antiperovskite La3InO | r²SCAN+D4 | N(E) within ~0.2 eV of E_F 0.582 states/eV per atom
MnCoAl (P4/nmm) | PBEsol | N(E) within ~0.2 eV of E_F 0.838 states/eV per atom | electron spin polarization in an energy window around E_F -31.72 % | largest local magnetic moment (spin contribution) 1.396 μ_B
InZr2Ti (P4/mmm) | HSE06 | N(E) within ~0.2 eV of E_F 0.797 states/eV per atom | mean carrier speed at the Fermi energy 3.446 10⁵ m/s
HfMnCuRh (F-43m) | vdW-DF-cx+SOC | N(E) within ~0.2 eV of E_F 0.769 states/eV per atom | largest local magnetic moment (spin contribution) 3.654 μ_B | largest magnitude of the atomic orbital moment μ_L 0.021 μ_B
Ta2ZrSi2C5 (P3m1) | r²SCAN+SOC | N(E) within ~0.2 eV of E_F 0.306 states/eV per atom
L12 NbRu3 (Pm-3m), -1.6% biaxial strain in the (111) plane | HSE06 | N(E) within ~0.2 eV of E_F 0.857 states/eV per atom | mean carrier speed at the Fermi energy 6.207 10⁵ m/s | E(ε) − E(0) 15.23 meV/atom | ⟨σ_∥⟩ (tension positive) -11.05 GPa
MnNiIrPt (Pmmm), lattice parameters set to VNiIrPt values | r²SCAN+rVV10 | N(E) within ~0.2 eV of E_F 0.876 states/eV per atom | mean carrier speed at the Fermi energy 3.413 10⁵ m/s | electron spin polarization in an energy window around E_F 37.32 % | largest local magnetic moment (spin contribution) 3.563 μ_B
Ni5Cu (P4/mmm) | r2SCAN | N(E) within ~0.2 eV of E_F 1.125 states/eV per atom | electron spin polarization in an energy window around E_F -75.18 % | largest local magnetic moment (spin contribution) 0.814 μ_B
In3AlP3N (Pmm2) | PBEsol | N(E) within ~0.2 eV of E_F 0.038 states/eV per atom
InCuSb (F-43m), lattice parameters set to AgCuSb values | HSE06 (remark: doubtful) | N(E) within ~0.2 eV of E_F 0.370 states/eV per atom | mean carrier speed at the Fermi energy 10.33 10⁵ m/s
CaLaAuIn (F-43m) | HSE06 | N(E) within ~0.2 eV of E_F 0.490 states/eV per atom | mean carrier speed at the Fermi energy 6.192 10⁵ m/s | shear modulus (VRH average) 19.38 GPa | VRH Young's modulus 51.65 GPa | C11 64.98 GPa | C12 44.59 GPa
Sr2NiCuSb2 (P-6m2), -1.2% biaxial strain parallel to (0001) | HSE06 | N(E) within ~0.2 eV of E_F 0.204 states/eV per atom | E(ε) − E(0) 3.709 meV/atom | ⟨σ_∥⟩ (tension positive) -1.973 GPa
PdSiTe (F-43m), lattice parameters set to PdGeTe values | PBEsol | N(E) within ~0.2 eV of E_F 0.235 states/eV per atom | mean carrier speed at the Fermi energy 4.844 10⁵ m/s | unscreened plasma energy averaged over polarisation directions 2.332 eV | orientation-averaged ρλ product 48.33 10⁻¹⁶ Ω m²
ordered Hf0.5Zr1.5Au (P4mm) | LDA (VWN) | N(E) within ~0.2 eV of E_F 0.513 states/eV per atom
Y3Ru2In (P4/mmm), -1% biaxial strain parallel to (110) | BEEF-vdW | N(E) within ~0.2 eV of E_F 0.554 states/eV per atom | E(ε) − E(0) 1.943 meV/atom | ⟨σ_∥⟩ (tension positive) -1.325 GPa
MgZr3N (Pmmm), -3.6% uniaxial deformation along [100], cell otherwise fixed | PBEsol | N(E) within ~0.2 eV of E_F 0.662 states/eV per atom | E(ε) − E(0) 16.26 meV/atom | stress along the uniaxial loading direction (positive for tension) -7.620 GPa
PdPtBr6 (R-3) | HSEsol (remark: doubtful: a missing or small moment may come from starting with too little spin, or none) | N(E) within ~0.2 eV of E_F 0.576 states/eV per atom
Zr3S2Se2Te2 (P3m1) | BEEF-vdW | N(E) within ~0.2 eV of E_F 0.254 states/eV per atom
TaVGe2Si2 (Amm2) | AM05 | N(E) within ~0.2 eV of E_F 0.358 states/eV per atom
rhombohedral LaFeO3, -1% axial strain in the [0001] direction | PBEsol | N(E) within ~0.2 eV of E_F 0.539 states/eV per atom | electron spin polarization in an energy window around E_F -62.12 % | largest local magnetic moment (spin contribution) 2.480 μ_B [experiment: LaFeO3 (Pnma): ordered moment 4.4 μB (for Fe, at 110 K, by neutron diffraction, on a polycrystal)]
NiSbO2 (C2221) | r2SCAN | N(E) within ~0.2 eV of E_F 0.119 states/eV per atom | electron spin polarization in an energy window around E_F -70.54 % | largest local magnetic moment (spin contribution) 1.050 μ_B
Ag2SnSTe2 (P3m1) | MVS | N(E) within ~0.2 eV of E_F 0.537 states/eV per atom
PtTe5 (Cmmm), 3 GPa | r²SCAN+rVV10 | N(E) within ~0.2 eV of E_F 0.327 states/eV per atom
CoB (P63/mmc) | MS-PBEl | N(E) within ~0.2 eV of E_F 0.187 states/eV per atom | mean carrier speed at the Fermi energy 5.184 10⁵ m/s
MgAu5As (P4/mmm) | LDA (remark: doubtful) | N(E) within ~0.2 eV of E_F 0.318 states/eV per atom
W2Rh3Zn (P4/mmm) | HISS | N(E) within ~0.2 eV of E_F 0.375 states/eV per atom
SrCaAuAg (F-43m) | HSE06 | N(E) within ~0.2 eV of E_F 0.690 states/eV per atom | mean carrier speed at the Fermi energy 6.430 10⁵ m/s | shear modulus (VRH average) 14.50 GPa | VRH Young's modulus 38.32 GPa | C11 57.07 GPa | C12 25.15 GPa
CaCuNiP2 (I-4m2) | rSCAN | N(E) within ~0.2 eV of E_F 0.254 states/eV per atom
VZr2S3Se3 (P3m1) | LDA | N(E) within ~0.2 eV of E_F 0.342 states/eV per atom | electron spin polarization in an energy window around E_F 81.97 % | largest local magnetic moment (spin contribution) 1.132 μ_B
IrNiSn4 (R-3m) | r2SCAN | N(E) within ~0.2 eV of E_F 0.357 states/eV per atom
L12 TaRh3, -3.6% uniaxial deformation along [110], cell otherwise fixed | HSE06 | N(E) within ~0.2 eV of E_F 0.325 states/eV per atom | mean carrier speed at the Fermi energy 7.255 10⁵ m/s | E(ε) − E(0) 36.10 meV/atom | stress along the uniaxial loading direction (positive for tension) -23.82 GPa
Zr2TiTe6 (C2/m) | BEEF-vdW | N(E) within ~0.2 eV of E_F 0.353 states/eV per atom